DFT results

| crystal | symmetry | functional | average volume per atom [Å³/atom] | measured |
|---|---|---|---|---|
| tetragonal YOF | P4/nmm | r²SCAN0 | 13.2 | YOF (R-3m): volume = 13.10 Å³/atom (diffraction) |
| La2BrCl2 | #12 | HSEsol | 31.5 | - |
| Ca4FeO5 | #166 | r²SCAN+U+rVV10 | 12.8 | - |
| Ca2MgWO6 | #14 | r²SCAN+U | 11.6 | volume = 11.60 Å³/atom (293 K, diffraction) |